{"formula": "ordered Mg0.75Zn0.25Te", "sg": "Cmmm", "case": "+1.5% axial strain in the [001] direction", "xc": "PET-OMAD-S (machine-learned potential)", "volume [Å³ per atom]": 25.1}
{"formula": "hcp ruthenium", "xc": "revTPSS", "volume [Å³ per atom]": 13.5, "experiment": "volume = 13.55 Å³/atom (diffraction)"}
{"formula": "Co7Zr4Ge6", "sg": "Im-3m", "xc": "LDA", "remark": "doubtful: it includes the strain energy of another functional's geometry", "energy of formation [eV per atom]": -0.73}
{"formula": "TiVZn6", "sg": "P4/mmm", "xc": "PW91", "remark": "doubtful: it includes the strain energy of another functional's geometry", "energy of formation [eV per atom]": -0.15}
{"formula": "Ga4Na", "sg": "I4/mmm", "case": "(001)-plane biaxial strain: -3.6%", "xc": "MACE-MPA-0 (machine-learned potential)", "lowest optical phonon at the zone centre (negative if imaginary) [cm⁻¹]": 52.44}
{"formula": "TaNbCo6", "sg": "P-6m2", "case": "+3.6% uniaxial strain along [1-100]", "xc": "PBEsol", "density of states within about 0.2 eV of the Fermi level [states/eV per atom]": 1.008, "energy relative to the unstrained cell [meV/atom]": 14.85, "uniaxial stress, positive in tension [GPa]": 11.05}
{"formula": "Zr2MoN3", "sg": "P-3m1", "xc": "SevenNet-l3i5 (machine-learned potential)", "energy of formation [eV per atom]": -1.14}
{"formula": "ordered Mg0.25Zn0.75Se0.5Te0.5", "sg": "P3m1", "case": "(0001)-plane biaxial strain: +2.4%", "xc": "AM05", "calculated smallest direct gap [eV]": 0.820}
{"formula": "V2Ag2CaO7", "sg": "I4/mmm", "xc": "PBE+U", "net moment [μB per atom]": 0.00}
{"formula": "SnHfSr2O6", "sg": "P4/mmm", "case": "P = 2.5 GPa", "xc": "MACE-MPA-0 (machine-learned potential)", "volume [Å³ per atom]": 13.8}
{"formula": "silica", "sg": "Cmcm", "xc": "PET-OMAD-S (machine-learned potential)", "volume [Å³ per atom]": 18.9, "experiment": "SiO2 (P3121): volume = 12.58 Å³/atom (diffraction)"}
{"formula": "GaIn2PAs2", "sg": "Cm", "xc": "LDA", "remark": "without LO-TO splitting", "top optical phonon [cm⁻¹]": 350}
{"formula": "ordered W0.5Mo0.5Te2", "sg": "P-6m2", "case": "under biaxial strain of -2.4% in the (0001) plane, other dimensions fixed", "xc": "HSE06@PBE", "calculated band gap [eV]": 0.99}
{"formula": "CoMn", "sg": "R-3m", "case": "-1% axial strain in the [11-20] direction", "xc": "MEAM (force field)", "volume [Å³ per atom]": 11.5}
{"formula": "LuScO3", "sg": "P-3m1", "xc": "SevenNet-0 (machine-learned potential)", "volume [Å³ per atom]": 12.0}
{"formula": "hafnium germanate", "sg": "P-4m2", "xc": "PBE", "mean electron mass [electron masses]": 0.26}